First-principles data

When CuI (F-43m) is measured, a = 6.05 Å (zincblende, 298 K). When γ-CuI in F-43m is calculated with LAK, the length of lattice vector a is 6.165 Å. In experiments on Pr2O3 (P-3m1), a = 3.851, c = 5.996 Å (hexagonal La2O3 type). We ran HSEsol on hexagonal Pr2O3 and found that its length of lattice vector a is 3.859 Å and its lattice parameter c is 6.008 Å. Experimentally, La2O2Te (I4/mmm) has a = 4.123, c = 13.096 Å (diffraction). When tetragonal La2O2Te in I4/mmm is calculated with DFT-LDA, the length of lattice vector a is 4.048 Å and the lattice parameter c is 12.831 Å. Measurements on Pd(IO3)2 (Pbca) find a = 5.839, b = 6.037, c = 15.071 Å (293 K, diffraction, on the paper's own axes). We ran HSE06+D3 on orthorhombic Pd(IO3)2 in Pbca and found that its length of lattice vector a is 5.750 Å, its length of lattice vector b is 5.978 Å and its lattice parameter c is 15.048 Å. Experiment gives Nd10OSe14 (I41/acd) a = 15.598, c = 20.629 Å (293 K, diffraction). We ran optB86b-vdW on Nd10OSe14 in I41/acd and found that its length of lattice vector a is 15.638 Å and its lattice parameter c is 20.668 Å. In the lab, Na2In2GeS6 (Cc) shows a = 12.165, b = 7.821, c = 12.236 Å (single crystal, 293 K, single-crystal X-ray diffraction, on the paper's own axes). When Na2In2GeS6 in Cc is calculated with r2SCAN+D3, the length of lattice vector a is 12.158 Å, the length of lattice vector b is 7.755 Å, the lattice parameter c is 12.290 Å and the ∠(a, c) is 109.09 °. In experiments on Ba3Ta2Se9 (P21/c), a = 7.358, b = 12.374, c = 17.593 Å (monoclinic Ba3TM2Se9 type, 273 K, single-crystal XRD, on the paper's own axes). We ran revPBE on Ba3Ta2Se9 in P21/c (remark: it relaxed far from the starting structure) and found that its length of lattice vector a is 7.666 Å, its length of lattice vector b is 13.024 Å, its lattice parameter c is 18.243 Å and its ∠(a, c) is 92.16 °. In the lab, LuVO4 (I41/amd) shows a = 7.025, c = 6.235 Å (powder). We ran SCAN on zircon-type LuVO4 and found that its length of lattice vector a is 7.006 Å and its lattice parameter c is 6.192 Å. Experimentally, Ba4B11O20F (Cmc21) has a = 18.811, b = 10.715, c = 8.603 Å (296 K, diffraction, on the paper's own axes). When orthorhombic Ba4B11O20F in Cmc21 is calculated with r2SCAN+D4, the length of lattice vector a is 18.797 Å, the length of lattice vector b is 10.677 Å and the lattice parameter c is 8.611 Å. In the lab, Ba2YTaO6 (Fm-3m) shows a = 8.423 Å (powder, X-ray diffraction). We ran r2SCANh on cubic Ba2YTaO6 and found that its length of lattice vector a is 8.442 Å. When TaCl4 (C2/m) is measured, a = 11.898, b = 6.775, c = 8.145 Å (diffraction cell quoted from ICSD 402406, on the paper's own axes). When monoclinic TaCl4 (tantalum chloride) in C2/m is calculated with HSE06 hybrid DFT, the length of lattice vector a is 13.514 Å, the length of lattice vector b is 6.783 Å, the lattice parameter c is 8.796 Å and the ∠(a, c) is 130.48 °. As measured, CaMgSi (Pnma) has a = 7.475, b = 4.427, c = 8.315 Å (296 K, diffraction, on the paper's own axes). We ran LAK on orthorhombic CaMgSi (calcium magnesium silicide) in Pnma and found that its length of lattice vector a is 7.446 Å, its length of lattice vector b is 4.419 Å and its lattice parameter c is 8.227 Å. Experiment gives BeH2 (Ibam) a = 4.16, b = 9.082, c = 7.707 Å (diffraction, on the paper's own axes). We ran B3LYP on alpha-BeH2 in Ibam and found that its length of lattice vector a is 4.304 Å, its length of lattice vector b is 9.197 Å and its lattice parameter c is 7.707 Å. In experiments on CrF3 (R-3c), a = 4.986, c = 13.214 Å (time-of-flight neutron powder diffraction). When rhombohedral CrF3 (chromium fluoride) in R-3c is calculated with r2SCAN0, the length of lattice vector a is 4.987 Å and the lattice parameter c is 13.176 Å. In experiments on NaAsSe2 (Pbca), a = 5.83, b = 24.27, c = 11.82 Å (diffraction, on the paper's own axes). When orthorhombic NaAsSe2 in Pbca is calculated with DFT (PBE), the length of lattice vector a is 5.913 Å, the length of lattice vector b is 25.015 Å and the lattice parameter c is 12.126 Å. When Ca2MgSi2O7 (P-421m) is measured, a = 7.834, c = 5.008 Å (diffraction). When åkermanite (Ca2MgSi2O7) is calculated with vdW-DF-cx, the length of lattice vector a is 7.831 Å and the lattice parameter c is 4.988 Å. Experimentally, TlGaSe2 (C2/c) has a = 10.772, b = 10.771, c = 15.636 Å (monoclinic layered, literature crystal structure, on the paper's own axes). We ran B3LYP on monoclinic TlGaSe2 (remark: it relaxed far from the starting structure) and found that its length of lattice vector a is 11.238 Å, its length of lattice vector b is 11.171 Å, its lattice parameter c is 16.421 Å and its ∠(a, c) is 99.25 °. In experiments on Cs2HgSe2 (Pbam), a = 8.185, b = 10.33, c = 4.711 Å (100 K, diffraction, on the paper's own axes). We ran PBE0 on orthorhombic Cs2HgSe2 (cesium mercury selenide) in Pbam and found that its length of lattice vector a is 8.384 Å, its length of lattice vector b is 10.568 Å and its lattice parameter c is 4.819 Å. In experiments on InAs (F-43m), a = 6.06 Å (300 K). When zinc-blende InAs is calculated with revPBE+D3, the length of lattice vector a is 6.088 Å. As measured, NbFe2 (P63/mmc) has a = 4.82, c = 7.87 Å (MgZn2 type (C14)). When C14 Laves phase NbFe2 in P63/mmc is calculated with HSEsol, the length of lattice vector a is 4.904 Å and the lattice parameter c is 7.987 Å. Experiment gives LiIO3 (P63) a = 5.481, c = 5.171 Å (α, single crystal). We ran r2SCAN+D4 on α-LiIO3 and found that its length of lattice vector a is 5.446 Å and its lattice parameter c is 5.084 Å. In experiments on HoNiSb (F-43m), a = 6.262 Å (powder). We ran DFT (PBEsol) on half-Heusler HoNiSb and found that its length of lattice vector a is 6.236 Å. As measured, HoPt3 (Pm-3m) has a = 4.058 Å (ordered Cu3Au type). When cubic Ho-Pt compound HoPt3 in Pm-3m is calculated with PBE+D3, the length of lattice vector a is 4.059 Å. Experimentally, AuSn (P63/mmc) has a = 4.35, c = 5.55 Å (NiAs type (B8)). When delta-AuSn in P63/mmc is calculated with vdW-DF2, the length of lattice vector a is 4.588 Å and the lattice parameter c is 6.039 Å. As measured, ZrW2O8 (P213) has a = 9.18 Å (cubic, 2 K, high-resolution powder diffraction). When alpha-ZrW2O8 is calculated with r2SCAN+D3 (remark: D3 may have made this false), the length of lattice vector a is 9.190 Å. In experiments on SrCu2O2 (I41/amd), a = 5.48, c = 9.82 Å. We ran vdW-DF3-opt2 on SrCu2O2 in I41/amd and found that its length of lattice vector a is 5.450 Å and its lattice parameter c is 9.834 Å. Experimentally, Ti2Ga (P63/mmc) has a = 4.51, c = 5.5 Å (B8_2). We ran LAK on Ti2Ga in P63/mmc and found that its length of lattice vector a is 4.574 Å and its lattice parameter c is 5.575 Å. When monoclinic YCd4O(BO3)3 in Cm is calculated with r2SCAN+D3, the length of lattice vector a is 7.903 Å, the length of lattice vector b is 15.674 Å, the lattice parameter c is 3.477 Å and the ∠(a, c) is 99.90 °. In experiments on Ba2BiInSe5 (Cmc21), a = 4.328, b = 19.117, c = 13.181 Å (293 K, diffraction, on the paper's own axes). When Ba2BiInSe5 in Cmc21 is calculated with BEEF-vdW, the length of lattice vector a is 4.394 Å, the length of lattice vector b is 19.596 Å and the lattice parameter c is 13.473 Å. In the lab, CaCO3 (R-3c) shows a = 4.99, c = 17.04 Å (calcite). We ran optB86b-vdW on calcite CaCO3 in R-3c and found that its length of lattice vector a is 5.014 Å and its lattice parameter c is 16.866 Å. We ran r2SCAN meta-GGA on NbBr5 in P-1 and found that its length of lattice vector a is 6.710 Å, its length of lattice vector b is 7.284 Å, its lattice parameter c is 9.844 Å and its γ is 116.12 °. Experiment gives CdP4 (P21/c) a = 5.27, b = 5.19, c = 7.66 Å (X-ray diffraction, on the paper's own axes). When CdP4 in P21/c is calculated with vdW-DF2, the length of lattice vector a is 5.490 Å, the length of lattice vector b is 5.355 Å, the lattice parameter c is 7.945 Å and the ∠(a, c) is 100.21 °.